Computed values

formula  space group  case  expt.  method  remark  result
B20 NiSi  P213  (001) surface, 11.2 Å film  -  r2SCAN meta-GGA  -  surface energy 0.89 J/m2
CaBe2As2  P-3m1  (11-20) surface plane, 7.7 Å film  -  PBEsol+D3(BJ)  doubtful: it includes the strain energy of another functional's geometry  surface energy 1.12 J/m2
Zn2SnSiO6  R3  -  -  rigid-ion Morse (force field)  -  transverse speed of sound in a polycrystal 3.328 km/s; elastic Debye temperature 512.4 K
TaSbV2O10  P4  neutral antisite Sb on the vanadium sublattice, 28-atom cell  -  DFT (PBEsol)  -  mean outward shift of the defect site's first shell of neighbours 0.170 Å; largest shift of a host atom 0.278 Å
Tl2SrPbI6  C2/m  -  -  r2SCAN meta-GGA  -  density 5.657 g/cm³; mean distance to the nearest neighbour 3.296 Å; lattice constant a 15.35 Å; lattice constant b 4.701 Å; lattice constant c 11.92 Å; β of the conventional cell 90.40 °
In3PAs2  P3m1  (11-20) surface, 4.3 Å film  -  PBE+D3(BJ)  -  electron affinity 3.42 eV
cubic SrSnO3  Pm-3m  -  SrSnO3 (Pnma): volume 13.07 Å³/atom (diffraction)  rigid-ion Morse (force field)  -  volume 13.5 Å³/atom
BiSbTe3  P2/m  two-dimensional (2D) nanosheet, 1 layer  -  PBE+D3  -  calculated band gap 0.72 eV
MgAl5  C2/m  (010) surface, 8.8 Å film  -  MEAM (force field)  -  surface energy 0.80 J/m2
Ti3SeS2  P-6m2  substitutional Mn impurity at the Ti site (next to 3 S and 3 Se), 1 in 12  -  MACE-MPA-0 (machine-learned potential)  -  substitution energy 1.96 eV
CsK2RbI2Br2  I-4m2  -  -  DFT (PBE)  -  mean electron effective mass 0.38 m_e
GaAl2P3  P3m1  (11-20) surface plane, 5.8 Å film  -  revPBE  -  calculated smallest direct gap 0.563 eV
Au3In2Sb  C2/m  (010) surface plane, 10.5 Å film  -  DFT (PBE)  doubtful: it includes the strain energy of another functional's geometry  surface energy 0.35 J/m2
SnF4  I4/mmm  two-dimensional (2D) nanosheet, 1 layer  -  PET-MAD-S 1.6+D3(BJ) (machine-learned potential)  -  formation energy -2.55 eV/atom
HfZrSiGe  Pmn2_1  (100) surface plane, 3.8 Å film  -  PET-MAD-S 1.6 (machine-learned potential)  -  surface energy 1.75 J/m2
PdNiSi2  Pmn2_1  (100) surface plane, 6.8 Å film  -  DFT (PBE)  -  work function 4.51 eV
NaInTe2  I4/mcm  (101) surface plane, 5.4 Å film  -  DFT (PBEsol)  -  mean distance to the nearest neighbour 2.892 Å; distance between the film's outermost nuclei 4.485 Å; shortest distance between two atoms 2.786 Å
Sb2O2BrI  P4mm  two-dimensional (2D) nanosheet, 1 layer  -  HSE06 hybrid DFT  -  calculated smallest direct gap 2.682 eV
GeIn2Te4  R3m  two-dimensional (2D) nanosheet, 2 layers  -  DFT-LDA  -  cleavage energy 0.28 J/m2
GaTeCl  Pnnm  two-dimensional (2D) nanosheet, 1 layer  -  HSE06@PBE  -  electron affinity 3.96 eV
ZrVS4  -  sheet  -  DFT (PBE)  -  work function 5.89 eV
Ga5Sb3PAs  P1  -  -  DFT (PBE)  -  formation energy -0.23 eV/atom
Sc2V  P-6m2  (11-20) surface plane, 4.7 Å film  -  DFT (PBEsol)  -  work function 3.62 eV
La3YO6  Cm  neutral La-site vacancy (site 2 of 3), 30-atom cell  -  DFT-LDA  -  net spin moment of the cell 3 μB; largest spin moment on one atom 0.279 μB